Calculated properties

* NbSe5Te3W3 (Cm), biaxially strained by +2% in the (100) plane: PBE+D3(BJ) energy relative to the unstrained structure 9.317 meV atom⁻¹, mean in-plane stress σ_∥ (positive = tensile) 3.481 GPa
* InGaPAs (Pm), -1.2% biaxial strain in the (100) plane: DFT (PBEsol) unit-cell parameter a 5.817 Å, b-axis length 4.019 Å, unit-cell edge length c 8.076 Å, mass density 5.109 g/cm3, mean nearest-neighbor separation 2.418 Å, smallest first-neighbour distance of indium 2.521 Å
* GaNbO4 (P21/c): SevenNet-l3i5 (machine-learned potential) V/N 10.3 Å³/atom [observed: GaNbO4 (C2): volume = 12.59 Å³/atom (diffraction)]
* CuGaTi2O6 (R3), +1.6% uniaxial strain along [1-100]: DFT (PBE) unit-cell edge length c 13.85 Å, mass density 5.124 g/cm3, mean nearest-neighbor separation 1.916 Å, smallest first-neighbour distance of gallium 1.960 Å, first-shell Ga bond distance (max.) 2.153 Å, mean lateral strain ε_lat -0.533 %
* AgAsClIn (P3m1), biaxially strained by +1% in the (0001) plane: DFT (PBEsol) energy relative to the unstrained structure 1.364 meV atom⁻¹, mean in-plane stress σ_∥ (positive = tensile) 0.793 GPa
* CoNbO4 (Cmmm), at 15 GPa: DFT (PBEsol) V/N 9.5 Å³/atom [observed: CoNbO4 (C2/m) at ambient pressure: volume = 11.76 Å³/atom (diffraction)]
* Al3B2N6Y (P3m1): DFT (PBEsol) hole effective mass (harmonic mean over directions) 0.763 m_e
* L12 ScAl3 (Pm-3m): DFT (PBE) V/N 17.3 Å³/atom
* O6PbSrTi2 (P4/mmm), at 12 GPa: DFT (PBEsol) theoretical band gap 1.92 eV [observed: Pb0.5Sr0.5TiO3 (alloy): optical gap = 3.55 eV (film)]
* Al4Ni3Pt (P4/mmm): DFT (PBEsol) density of states within about 0.2 eV of the Fermi energy 0.409 states/eV per atom
* FeRu2V (Fm-3m): r2SCAN meta-GGA (remark: doubtful: it includes the strain energy of another functional's geometry) formation enthalpy -0.21 eV/atom
* MoN4Ti2V (Cm): DFT (PBE) V/N 9.6 Å³/atom
* ordered Sn0.75Si0.25 (P-6m2): vdW-DF-cx density of states within about 0.2 eV of the Fermi energy 0.146 states/eV per atom
* CdInAlO4 (Imma), +4.5% biaxial strain in the (001) plane, other dimensions held: optB86b-vdW hole effective mass (harmonic mean over directions) 1.747 m_e
* CeC3O6H3 (R3m), +1% biaxial strain in the (0001) plane: DFT (PBEsol) (0001) out-of-plane strain -0.867 %
* SC16 AsGa, at 2 GPa: GFN1-xTB (tight binding) (remark: without LO-TO splitting) maximum zone-center phonon frequency (no LO-TO splitting) 237 cm^-1 [observed: AsGa (F-43m) at ambient pressure: highest zone-centre phonon = 267.5 cm⁻¹ (zone-centre TO phonon)]